Simulation summary

crystal, symmetry, functional, result, measured
O4 Pb3 Sr1, No. 107, r2SCAN+rVV10, density 8.377 g/cc; mean distance to the closest neighbouring atom 2.322 Å; a 5.829 Å; average nearest-neighbor distance around Pb (CN = 4) 2.314 Å; average nearest-neighbor distance around Sr (CN = 4) 2.415 Å, -
Ga1 O1 Se2 Y1, No. 129, HSE, density 5.688 g/cc; mean distance to the closest neighbouring atom 2.319 Å; a 3.903 Å; lattice constant c 12.75 Å; mean distance between the gallium site and the 6 closest atoms 2.644 Å, -
Ba1 Ga1 Li1 Sb2, No. 119, r²SCAN, density 5.407 g/cc; mean distance to the closest neighbouring atom 2.950 Å; a 4.402 Å; lattice constant c 14.50 Å; mean distance between the gallium site and the 8 closest atoms 2.941 Å, -
Hf1 S4 Si1, No. 141, r²SCAN, density 4.440 g/cc; mean distance to the closest neighbouring atom 2.204 Å; a 8.245 Å; lattice constant c 7.368 Å; S-site bond distance averaged over the first neighbor shell 2.116 Å, -
I3 O1 Ta1, No. 12, r2SCAN+D3(BJ), density 6.104 g/cc; mean distance to the closest neighbouring atom 2.418 Å; a 14.75 Å; unit cell dimension b 3.862 Å; lattice constant c 12.74 Å; conventional-cell β 120.0 deg, -
ordered In₀.₅Ga₀.₅P₀.₅As₀.₅, No. 31, r²SCAN, density 4.984 g/cc; mean distance to the closest neighbouring atom 2.430 Å; a 4.079 Å; unit cell dimension b 7.070 Å; lattice constant c 6.710 Å; average P nearest-neighbor distance 2.353 Å, -
Cr4 Ga1, No. 87, r²SCAN, density 7.820 g/cc; mean distance to the closest neighbouring atom 2.449 Å; a 6.390 Å; lattice constant c 2.888 Å; mean distance between the gallium site and the 14 closest atoms 2.666 Å, -
LiBiCl6, P312, r²SCAN, density 3.522 g/cc; mean distance to the closest neighbouring atom 2.525 Å; a 6.275 Å; lattice constant c 5.926 Å; mean distance between the chlorine site and the 2 closest atoms 2.573 Å, -
Na2 Sb1 Se4 Y1, No. 10, r²SCAN, density 4.615 g/cc; mean distance to the closest neighbouring atom 2.914 Å; a 7.194 Å; unit cell dimension b 4.128 Å; lattice constant c 7.335 Å; conventional-cell β 108.9 deg, -
Ca4Ir2InGaN2, I4/mmm, r²SCAN, density 6.487 g/cc; mean distance to the closest neighbouring atom 2.402 Å; a 7.143 Å; lattice constant c 7.598 Å; average nearest-neighbor distance around In (CN = 8) 3.160 Å; average nearest-neighbor distance around Ga (CN = 8) 3.160 Å, -
TiRh2Al3, Pm, r²SCAN, density 6.357 g/cc; mean distance to the closest neighbouring atom 2.551 Å; a 4.404 Å; unit cell dimension b 3.014 Å; lattice constant c 6.853 Å; conventional-cell β 106.1 deg, -
Ag1 Ba2 N1 Zn1, No. 123, r²SCAN, density 5.901 g/cc; mean distance to the closest neighbouring atom 2.631 Å; a 5.788 Å; lattice constant c 3.881 Å; mean distance between the zinc site and the 2 closest atoms 1.940 Å, -
post-perovskite CaRuO₃, -, r²SCAN, density 5.645 g/cc; mean distance to the closest neighbouring atom 2.058 Å; a 3.153 Å; unit cell dimension b 9.701 Å; lattice constant c 7.277 Å; average nearest-neighbor distance around Ru (CN = 6) 1.999 Å, "a = 3.114, b = 9.826, c = 7.297 Å (300 K, powder X-ray diffraction, on the paper's own axes)"
Al2 N3 Sc1, No. 44, r²SCAN, density 3.341 g/cc; mean distance to the closest neighbouring atom 1.924 Å; a 3.191 Å; unit cell dimension b 9.699 Å; lattice constant c 4.527 Å; mean distance between the aluminum site and the 4 closest atoms 1.907 Å, -
Al1 Ba2 O6 Sb1, No. 225, r²SCAN, density 6.811 g/cc; mean distance to the closest neighbouring atom 2.147 Å; a 7.972 Å; mean distance between the aluminum site and the 6 closest atoms 1.974 Å, -
Cu1 Mg3 S3 Se1, No. 8, r²SCAN, density 2.912 g/cc; mean distance to the closest neighbouring atom 2.383 Å; a 14.68 Å; unit cell dimension b 3.959 Å; lattice constant c 6.900 Å; conventional-cell β 117.6 deg, -